DFT results

According to HSE06+D3, Nb2S9 (C2/c) has a calculated smallest direct gap of 2.193 eV.

At the r2SCAN+SOC level, ZnTiO3 (Pnma) shows a calculated smallest direct gap of 2.647 eV. As measured, ZnTiO3 (R-3) has a band gap of 3.06 eV.

At the N12-SX level, ordered In0.25Al0.75S (P63mc) (+2% equibiaxial strain in (0001)) shows a calculated smallest direct gap of 3.020 eV.

At the HSE06 level, CsTaH6 (R-3) shows a calculated smallest direct gap of 2.384 eV.

At the QSGW level, H2Zn2O3 (P-3m1) shows a calculated smallest direct gap of 4.985 eV.

At the WC level, CaZrO3 (Amm2) shows a calculated smallest direct gap of 3.990 eV.

At the HSE06 level, MgTiSi2O7 (C2) shows a calculated smallest direct gap of 5.040 eV and a median optical excitation energy of 11.46 eV.

According to PBE0-1/3, Li12As2BiP (Imm2) has a calculated smallest direct gap of 2.936 eV.

According to HSE06+D3, C16H8N2 (P-1) (at 1 GPa) has a calculated smallest direct gap of 2.133 eV and a harmonic average of the effective mass of holes over crystal directions of 2.497 m_0.

According to r2SCAN, Bi2TaAsO8 (P2/c) has a calculated smallest direct gap of 4.082 eV.

At the HSE12 level, TiNBr (R-3m) shows a calculated smallest direct gap of 2.659 eV.

According to vdW-DF-C09, BaLa2O4 (Cmcm) has a calculated smallest direct gap of 2.597 eV.

At the PBE0 level, Ca2TeSe2 (I4/mmm) (on the lattice of Ba2TeSe2) shows a calculated smallest direct gap of 2.204 eV and a median optical excitation energy of 5.047 eV.

At the r2SCAN0 level, CI3F (Pnma) (P = 6 GPa) shows a calculated smallest direct gap of 3.424 eV.

According to SCAN, Rb3SbO4 (Imm2) (at the lattice parameters of Cs3SbO4) has a calculated smallest direct gap of 2.869 eV.

At the PBE0 level, CdSe (P42/mnm) (+3% equibiaxial strain in (100)) shows a calculated smallest direct gap of 1.952 eV. As measured, unstrained CdSe (P63mc) has a band gap of 1.8 eV (295 K).

According to HSE06, C4H7I2NS2 (Cc) has a calculated smallest direct gap of 3.314 eV and a harmonic average of the effective mass of holes over crystal directions of 4.319 m_0.

According to r2SCAN, TlAlPo2 (I4/mcm) (+3% equibiaxial strain in (001)) has a calculated smallest direct gap of 0.504 eV.

At the HSE06+D3(BJ) level, C18H10Cl2O2S2 (P-1) (uniaxial [100] strain of -3.6%, laterally clamped) shows a calculated smallest direct gap of 1.990 eV. As measured, unstrained C18H10Cl2O2S2 (P-1) has an optical gap of 2.08 eV (295 K, optical spectroscopy).

According to HSE06, In4AlPAs4 (Imm2) has a calculated smallest direct gap of 0.880 eV.

According to PBE0, SrPbTeO6 (P312) has a calculated smallest direct gap of 4.275 eV.

According to optB88-vdW, C16H4F6P2Se2 (P-1) has a calculated smallest direct gap of 1.657 eV.

According to r2SCAN+D3(BJ), Mg3ZnGa2P2N8 (P1) has a calculated smallest direct gap of 3.019 eV.

According to HSE06, H4PdO2I2 (Pmna) (P = 2.5 GPa) has a calculated smallest direct gap of 1.697 eV and a median optical excitation energy of 4.494 eV.

At the r2SCAN level, YSc2In2N5 (R3m) shows a calculated smallest direct gap of 2.107 eV.

According to DD-RSH-CAM, CsMg2Cd2As3 (P-4m2) has a calculated smallest direct gap of 1.443 eV.

At the HSE06 level, spinel ZnGa2O4 (Fd-3m) shows a calculated smallest direct gap of 4.550 eV and a harmonic average of the effective mass of holes over crystal directions of 1.488 m_0.

According to HISS, Li10SiP2Se12 (P42mc) (+1% uniaxial strain along [100]) has a calculated smallest direct gap of 2.981 eV.

At the GLLB-SC level, NaLiGeTeO6 (R3) (+1% equibiaxial strain in (0001)) shows a calculated smallest direct gap of 6.082 eV.

At the B1WC level, ordered Sn0.5Ge0.5Se (C2/m) ([0001] axis strained uniaxially by +2%) shows a calculated smallest direct gap of 0.616 eV.

At the M06-2X level, Ga4Al2AsSb5 (C2) (+0.5% equibiaxial strain in (001)) shows a calculated smallest direct gap of 3.377 eV.

At the HSE06 level, MgLa2O4 (Cmce) shows a calculated smallest direct gap of 4.893 eV.